Simulation summary

PET-OMat-S (machine-learned potential) gives monoclinic CoPt2NiSi4 [Pm, monoclinic] a compression modulus of 177 GPa.

PBE predicts that CdZnSn2O6 [R3] (R3 order with 46% unlike pairs) has an average volume per atom of 13 Å^3/atom.

PBE predicts that tetragonal Hf2SiC [P4/mmm, tetragonal] has an average volume per atom of 16 Å^3/atom.

PBEsol+D3(BJ) predicts that hexagonal ordered CdS0.5Se0.5 [P-6m2, hexagonal] ((0001)-plane biaxial strain: +1.2%) has an E_strain of 2.232 meV/atom and an average of the two in-plane principal stresses (tension taken as positive) of 1.414 GPa.

PBE gives MgH4O2Cl2 [C2/m] (+2.25% shear strain between [001] and [010]) a lowest zone-center optical phonon frequency (negative if imaginary) of 56.14 1/cm, an average electronic part of the relative permittivity of 2.459 and a mean long-wavelength refractive index of 1.568.

PBE gives hexagonal FeSe [P63/mmc] an average volume per atom of 16 Å^3/atom. Experimentally, it has a volume of 17.02 Å³/atom (diffraction).

PBE predicts that monoclinic GdGa3O6 [Cm, monoclinic] ((001)-plane biaxial strain: +2.4%) has a cell parameter a of 13.21 angstrom, a lattice parameter b of 3.346 angstrom, a c of 6.048 angstrom, a mass density of 5.879 g/cm³, a ⟨dNN⟩ of 1.933 angstrom and a distance from oxygen to the closest atom in its first coordination shell of 1.831 angstrom.

PET-OMat-S (machine-learned potential) gives tetragonal Hf2GeSiSe2 [P-4m2, tetragonal] an average volume per atom of 19 Å^3/atom.

SevenNet-0 (machine-learned potential) predicts that tetragonal MnZn3 [P4/mmm, tetragonal] ((001)-plane biaxial strain: +1.6%) (remark: doubtful) has an E_strain of 1.410 meV/atom and an average of the two in-plane principal stresses (tension taken as positive) of 0.995 GPa.

SevenNet-l3i5+D3(BJ) (machine-learned potential) predicts that tetragonal Ag2CdGeSe4 [I-42m, tetragonal] has an average volume per atom of 26 Å^3/atom.

PET-OMat-S (machine-learned potential) predicts that NbVO5 [Cc] (remark: without LO-TO splitting) has a top zone-centre optical mode of 915 1/cm.

PBEsol gives tetragonal Ti7Ag3Al4 [P4mm, tetragonal] (remark: doubtful: it includes the strain energy of another functional's geometry) an enthalpy of formation of -0.2 eV per atom.

RPBE predicts that WRu [P4/mmm] has a lowest zone-center optical phonon frequency (negative if imaginary) of 133.7 1/cm.

r2SCAN gives trigonal In2GaP2Bi [P3m1, trigonal] (-1.5% equibiaxial strain in (0001), other strain components zero) a calculated VBM–CBM gap of 0.0 eV.

CHGNet 0.3.0 (machine-learned potential) predicts that xifengite (Fe5Si3) ((0001)-plane biaxial strain: +1%) has an E_strain of 1.544 meV/atom and an average of the two in-plane principal stresses (tension taken as positive) of 2.170 GPa.

PBEsol gives trigonal HgCdOSe [P3m1, trigonal] an average volume per atom of 22 Å^3/atom.

MACE-MPA-0 (machine-learned potential) gives rhombohedral Bi2FeAlO6 [R3, rhombohedral] (+3% [0001] uniaxial strain, lateral dimensions fixed) an E_strain of 5.400 meV/atom and a σ (uniaxial, tension positive) of 4.468 GPa.

LDA gives Hg2SSe [R3m] (on the lattice of Cd2SSe) a compression modulus of 72 GPa.

PET-MAD-S 1.6 (machine-learned potential) predicts that rhombohedral Hf5SiN8 [R-3m, rhombohedral] has a compression modulus of 216 GPa.

vdW-DF2 predicts that tetragonal CuPt [P4/mmm, tetragonal] (under 1.5 GPa) has an avg. Fermi velocity vF of 4.267 10⁵ m/s.

PBEsol gives orthorhombic Au2PbPSb [Amm2, orthorhombic] (uniaxial strain ∥ [010]: +2.4%) a density of electronic states g(E) within roughly 0.2 eV on either side of the Fermi level of 0.360 states/eV per atom, an E_strain of 3.033 meV/atom and a σ (uniaxial, tension positive) of 1.544 GPa.

PBEsol gives β′-ZnAu an average volume per atom of 15 Å^3/atom. As measured, ZnAu (Pm-3m) has a volume of 15.48 Å³/atom (diffraction).

PBE predicts that orthorhombic HfTa2Si6 [C222, orthorhombic] ((010)-plane biaxial strain: +2.4%) has a calculated VBM–CBM gap of 0.0 eV.

CHGNet 0.3.0 (machine-learned potential) gives orthorhombic CoCu2Al3 [Fmm2, orthorhombic] (under 5 GPa) (remark: doubtful: it relaxed to a cell whose proportions differ from the given one's by over 8%) an average volume per atom of 13 Å^3/atom.